Simulation summary

Within vdW-DF, Re3 S3 Se5 W1 [Pm] is found to have a ΔE_f of -0.37 eV/atom.
PdNi2 [P63/mmc] (at 7.5 GPa) was studied in DFT-PBEsol, where its density of states within about 0.2 eV of the Fermi energy equals 1.939 states/eV per atom, its spin polarization P close to the Fermi level equals -68.71 % and its largest single-site spin moment (m_max) equals 0.629 Bohr magnetons.
InBSCl4 [F-43m] was studied in DFT-PBEsol, where its ΔE_f equals -0.29 eV/atom.
B1 Ga2 P4 Sc1 [Pm] (pressurized to 8 GPa) was studied in PET-OMat-S (machine-learned potential), where its volume equals 17.8 A^3/atom.
Within PET-OMat-S+D3(BJ) (machine-learned potential), Hf2TiO6 (hafnium titanium oxide) [I4/mmm] (pressurized to 8 GPa) is found to have a volume of 10.0 A^3/atom.
Within GW (G0W0 from PBE), wurtzite beryllium telluride is found to have a computed lowest direct band-gap energy E_dir of 3.816 eV. In experiments on BeTe (F-43m), the smallest direct gap is 4.1 eV (298 K).
Within DFT (LDA), half-Heusler titanium nickel tin is found to have a ν_VRH of 0.282, a longitudinal sound velocity v_l (polycrystalline) of 5.928 km s⁻¹, a polycrystalline transverse sound velocity of 3.265 km s⁻¹ and a Debye temperature from elastic constants of 425.6 K. Measurements on it find a Poisson's ratio of 0.271 (half-Heusler, polycrystal, hot-pressed) and a Debye temperature of 417 K (calorimetric, low-temperature specific heat).
Within DFT-PBEsol, VWN2 (vanadium tungsten nitride) [P-3m1] (constrained to the CrWN2 lattice) is found to have a lowest optical-branch frequency at the BZ center (negative for an imaginary mode) of 223.2 cm-1.
HfCoNi2Si4 (hafnium cobalt nickel silicide) [Pm] (pressurized to 20 GPa) was studied in DFT-PBEsol, where its longest Si bond length in the first coordination shell equals 2.688 Å and its relative volume change equals -9.984 %.
Within GW (G0W0 from PBE), Al1 B1 N1 P1 [P3m1] ((0001) plane strained biaxially by -2%) (remark: doubtful: the step to a band edge, which was taken from another method's bands, may not hold here) is found to have a computed energy band gap of 1.86 eV.
Within DFT (LDA), Cd3In2SnO8 (cadmium indium tin oxide) [Cm] is found to have a volume of 13.8 A^3/atom.
bismuth(III) telluride (Bi2Te3) [R-3m] was studied in PBE+D3(BJ), where its computed energy band gap equals 0.25 eV. When it is measured, the band gap is 0.15 eV (0 K).
Rb2Mn6O13 (rubidium manganese oxide) [C2/m] was studied in PBE+U, where its net spin moment equals 0.86 μ_B/atom.
ZrTi3S8 (zirconium titanium sulfide) [C222] ((001) plane strained biaxially by -1%) was studied in DFT-PBE, where its density of states within about 0.4 eV of the Fermi energy equals 0.218 states/eV per atom, its total energy per atom referenced to zero strain equals 1.155 meV per atom and its average in-plane stress (tensile positive) equals -0.727 GPa.
HfTiWN3 (hafnium titanium tungsten nitride) [P3m1] was studied in PET-OMAD-S (machine-learned potential), where its C44 equals 181.5 GPa, its ν_VRH equals 0.348, its longitudinal sound velocity v_l (polycrystalline) equals 5.861 km s⁻¹, its polycrystalline transverse sound velocity equals 2.830 km s⁻¹ and its Debye temperature from elastic constants equals 436.2 K.
Cr3Si [Pm-3n] (+2% biaxial strain in the (110) plane) was studied in PET-OMat-S (machine-learned potential), where its total energy per atom referenced to zero strain equals 12.55 meV per atom and its average in-plane stress (tensile positive) equals 8.487 GPa.
Within DFT-PBEsol, W2Ta2GeSi7 [Pm] is found to have an average of the 10 shortest interatomic distances from the Ta site of 2.669 Å.
Li4BaMgSi2 (lithium barium magnesium silicide) [Pmm2] ((100) plane strained biaxially by -2.4%) was studied in MACE-MPA-0 (machine-learned potential) (remark: doubtful: it relaxed to a cell whose proportions differ from the given one's by over 8%), where its volume equals 20.1 A^3/atom.
Within DFT-PBE, Ga5AlN6 (gallium aluminum nitride) [P31m] (uniaxially strained by +2% along [11-20]) is found to have a computed energy band gap of 1.97 eV.
Within DFT-PBEsol, zirconium titanate (ZrTiO4) [Pmn2_1] ([100], [010] shear strain component = +4.5%) is found to have an effective mass of electrons of 0.93 m_e.
Within DFT-PBEsol, V3Se4 (vanadium selenide) [C2/m] ((001) plane strained biaxially by -1%) is found to have a volume of 16.9 A^3/atom. When unstrained V3Se4 (C2/m) is measured, the volume is 18.24 Å³/atom (diffraction).
Within LDA (VWN), Nb3MoO6 (niobium molybdenum oxide) [R3] is found to have a density of states within about 0.2 eV of the Fermi energy of 0.667 states/eV per atom.
Within LAK, Sr2RuNbO6 (strontium ruthenium niobium oxide) [P4/mmm] is found to have a density of states within about 0.2 eV of the Fermi energy of 0.190 states/eV per atom, a spin polarization P close to the Fermi level of -83.60 % and a largest single-site spin moment (m_max) of 0.894 Bohr magnetons.
Within DFT (LDA), NiCu [Pmmn] is found to have a largest single-site spin moment (m_max) of 0.166 Bohr magnetons.